Calculated properties

2H-copper aluminum dioxide, -0.8% biaxial strain in the (10-10) plane by MACE-MPA-0 (machine-learned potential) (remark: without LO-TO splitting) → highest optical phonon frequency at Γ 778 cm⁻¹ [lab value: unstrained CuAlO2 (delafossite, R-3m): highest zone-centre phonon 767 cm⁻¹ (powder, Raman spectroscopy)]